{"formula": "defect chalcopyrite mercury indium selenide", "measured": "volume = 28.00 Å³/atom (diffraction)", "xc": "PET-OMAD-S (machine-learned potential)", "volume [Å³ per atom]": 28.2}
{"formula": "B₃PAsSb", "sg": "Cm", "case": "+0.8% uniaxial strain along [100]", "xc": "r²SCAN", "remark": "without LO-TO splitting", "highest zone-center phonon frequency [cm⁻¹]": 752}
{"formula": "MgYCu2", "sg": "Fm-3m", "xc": "GGA-PBEsol", "density of states within about 0.2 eV of the Fermi level [states/eV per atom]": 0.811, "mean Fermi velocity [10⁵ m/s]": 4.546, "shear modulus (Hill average) [GPa]": 24.14, "Young's modulus (Hill average) [GPa]": 65.59, "elastic constant C11 [GPa]": 109.9, "elastic constant C12 [GPa]": 61.13}
{"formula": "AuCsSe", "sg": "Cmcm", "xc": "MS2", "computed band gap [eV]": 2.00}
{"formula": "Na2PbSnCl6", "sg": "R3", "xc": "r²SCAN", "static dielectric constant": 17.1}
{"formula": "WRu2In", "sg": "P4/mmm", "xc": "HSE06", "formation energy [eV per atom]": -0.05}
{"formula": "SrCaMgPBi", "sg": "Cmc21", "xc": "LDA", "formation energy [eV per atom]": -0.99}
{"formula": "Na₂MgSiSe₄", "sg": "I-42m", "case": "on the lattice of MgAg2SiSe4", "xc": "GGA-PBEsol", "remark": "without LO-TO splitting", "highest zone-center phonon frequency [cm⁻¹]": 435}
{"formula": "Ni₂NbZr₂", "sg": "Immm", "xc": "HSE06", "remark": "without LO-TO splitting", "highest zone-center phonon frequency [cm⁻¹]": 276}
{"formula": "ZrSr₆O₈", "sg": "Fm-3m", "case": "+4.5% uniaxial strain along [111], other dimensions held", "xc": "CAM-B3LYP", "computed smallest direct gap [eV]": 7.998}
{"formula": "SrCuIrGe2", "sg": "I-4m2", "xc": "GGA-PBEsol", "lowest optical phonon at the zone centre (negative if imaginary) [cm⁻¹]": 73.09, "resistivity from phonons at 300 K (in the basal plane) [μΩ cm]": 23.78, "resistivity from phonons at 300 K (along c) [μΩ cm]": 26.02, "electron-phonon coupling constant λ": 0.469, "electrons' mean free path at 300 K [nm]": 5.744}
{"formula": "LiNaSeO₄", "sg": "F-43m", "xc": "r²SCAN", "computed band gap [eV]": 4.15}